Computed values

With PBE+D3(BJ), we obtain for WMoSe4 (space group P-6m2) an atomic volume of 19.8 A^3/atom.
With PET-OMat-S (machine-learned potential), we obtain for GaCl2 (space group Pnna) (-1.5% biaxial strain in the (001) plane) an atomic volume of 31.0 A^3/atom. In experiments on unstrained GaCl2 (Pnna), the volume is 27.92 Å³/atom (diffraction).
With PBE, we obtain for In2NAs (space group Pmm2) an atomic volume of 22.0 A^3/atom.
Calculations on Hg2STe (space group P4/mmm) with LDA yield an atomic volume of 23.4 A^3/atom.
With MACE-MPA-0 (machine-learned potential), we obtain for CuAlO2 (cuprous aluminate) (space group P3m1) (at 4 GPa) an atomic volume of 11.2 A^3/atom. Experimentally, CuAlO2 (R-3m) at ambient pressure has a volume of 10.04 Å³/atom (diffraction).
With SevenNet-0 (machine-learned potential), we obtain for TiSn2GeO8 (space group Cmm2) an atomic volume of 11.4 A^3/atom.
Calculations on SnGe5 (space group C2/m) (+0.5% biaxial strain in the (001) plane) with PET-MAD-S 1.6 (machine-learned potential) yield an atomic volume of 25.1 A^3/atom.
With SevenNet-l3i5 (machine-learned potential), we obtain for AlInGa2O6 (space group Cm) an atomic volume of 11.8 A^3/atom.
With PBEsol, we obtain for VWO5 (space group Pmn21) (-1.2% biaxial strain in the (001) plane) an atomic volume of 12.5 A^3/atom.
With PBE, we obtain for Sc2InGaS6 (space group R3) an atomic volume of 21.1 A^3/atom.
Calculations on AgCuAl2 (space group Imm2) with PET-OMat-S (machine-learned potential) yield an atomic volume of 15.2 A^3/atom.
With SevenNet-l3i5 (machine-learned potential), we obtain for Mn2NAs (space group P-6m2) an atomic volume of 11.1 A^3/atom.